First-principles data

ordered Mg0.2Cd0.8S (space group I-4) by DD-r2SCANH -> calculated Eg 3.16 eV
Fe2NiSi (space group F-43m) by r²SCAN -> total magnetic moment per atom 1.35 Bohr magnetons per atom [observed: saturation moment per atom = 1.025 μB (inverse Heusler, Hg2CuTi type, SQUID magnetometry)]
VWN (space group P31m) by r²SCAN -> V/N 11.3 A^3/atom
NaAg3ZrS4 (space group P-43m) by HSE -> calculated Eg 2.46 eV
Sc5AgS8 (space group F-43m) by PET-MAD-S 1.6 (machine-learned potential) -> GH 22.01 GPa, polycrystalline Young's modulus (Hill) 59.96 GPa, elastic stiffness c11 91.30 GPa, elastic stiffness c12 62.93 GPa, elastic stiffness c44 29.56 GPa, Poisson's ratio (Voigt–Reuss–Hill average) 0.362
zinc-blende BeS (space group F-43m), (001)-plane biaxial strain: +3% by MS-PBEl -> V/N 15.1 A^3/atom
Rb2K2SeS (space group Pmn21), (010)-plane biaxial strain: -0.5% by r²SCAN -> lattice parameter along the a axis 5.065 Å, b-axis lattice constant 8.431 Å, unit-cell parameter c 9.586 Å, density 2.922 g/cm^3, average nearest-neighbor distance ⟨dNN⟩ 3.261 Å, shortest bond length from K to its first coordination sphere 3.159 Å
Ag5Cu4 (space group I4/mmm) by MACE-MPA-0 (machine-learned potential) -> bulk modulus B0 98 GPa
NaIrS2 (space group P-3m1) by HISS -> calculated Eg (direct) 3.085 eV, direction-averaged hole mass mh (harmonic mean) 0.949 m_0, GH 46.60 GPa, polycrystalline Young's modulus (Hill) 118.1 GPa, elastic stiffness c11 203.6 GPa, elastic stiffness c12 65.44 GPa
Pt3Pd3Ag3In2Si (space group Cmm2) by GGA-PBEsol (remark: without LO-TO splitting) -> highest phonon wavenumber at q = 0 (without LO–TO splitting) 310 cm^-1
ordered AlSb0.75As0.25 (space group R-3m), pressurized to 6 GPa by HSEsol -> minimum optical phonon frequency ω_min at the Γ point (imaginary modes negative) 63.15 cm^-1
CaPdAlSi2 (space group I-4m2), (100)-plane biaxial strain: +3.6% by HSE -> calculated Eg 0.00 eV
3R-CuGaO2, (10-10)-plane biaxial strain: +0.5% by evGW0@PBEsol -> calculated Eg (direct) 3.480 eV [observed: CuGaO2 (Pna21): optical gap = 1.47 eV (at an unstated temperature, by diffuse reflectance, on a powder)]
Ti4ZnPt (space group Cmmm) by SevenNet-l3i5 (machine-learned potential) -> V/N 16.1 A^3/atom
NaCl-type InTe, (111)-plane biaxial strain: +2.4% by GGA-PBEsol -> minimum optical phonon frequency ω_min at the Γ point (imaginary modes negative) 82.55 cm^-1
MoAl (space group P63/mmc) by MS2 -> V/N 15.4 A^3/atom
RbNa2H3 (space group Immm) by DFT-LDA (remark: doubtful: it includes the strain energy of another functional's geometry) -> formation energy -0.27 eV/atom
Mn7S3Te4 (space group Imm2) by HISS (remark: not the ground state) -> largest local magnetic moment (spin contribution) 4.708 μ_B
Ca2SnO4 (space group Pbam) by WC -> calculated Eg 2.92 eV [observed: band gap = 5.05 eV]
ErHBr2 (space group P63/mmc) by HSE06+D3(BJ) -> calculated Eg 0.00 eV
BaZnGa (space group C2/m) by PET-OMat-S (machine-learned potential) -> bulk modulus B0 28 GPa
Sn2TiSe4Te2 (space group C2/m), pressurized to 3 GPa by HISS -> calculated Eg 0.00 eV
CdCu (space group P4/mmm) by HSE -> formation energy -0.02 eV/atom
CaC2-type BaO2, uniaxial strain ∥ [110]: +0.75% by DFT-LDA -> calculated Eg 1.97 eV
Hf2PdAg (space group P4/mmm), keeping the Lu2PdAg lattice by r²SCAN -> N(E) within ~0.2 eV of EF 1.124 states/eV per atom
InAl3Sb2As2 (space group Amm2) by HSE -> minimum optical phonon frequency ω_min at the Γ point (imaginary modes negative) 43.56 cm^-1
RuGaGe (space group F-43m) by HSE -> minimum optical phonon frequency ω_min at the Γ point (imaginary modes negative) 176.4 cm^-1
Al2Ga2SbAs3 (space group Pmm2), (001)-plane biaxial strain: +1.5% by r²SCAN -> minimum optical phonon frequency ω_min at the Γ point (imaginary modes negative) 61.35 cm^-1
V2O5 (space group Cc) by SevenNet-0 (machine-learned potential) -> V/N 19.2 A^3/atom [observed: V2O5 (Pmmn): volume = 12.80 Å³/atom (292 K, diffraction)]
Cu3PSe4 (space group I-42m) by GGA-PBEsol -> V/N 20.2 A^3/atom [observed: Cu3PSe4 (Pmn21): volume = 20.39 Å³/atom (diffraction)]
ordered W0.5Mo0.5C (space group Pmm2) by r²SCAN -> formation energy -0.22 eV/atom
Hf2PtSe6 (space group P-3m1), on the lattice of Hf2PtS6 by rVV10 (remark: without LO-TO splitting) -> highest phonon wavenumber at q = 0 (without LO–TO splitting) 240 cm^-1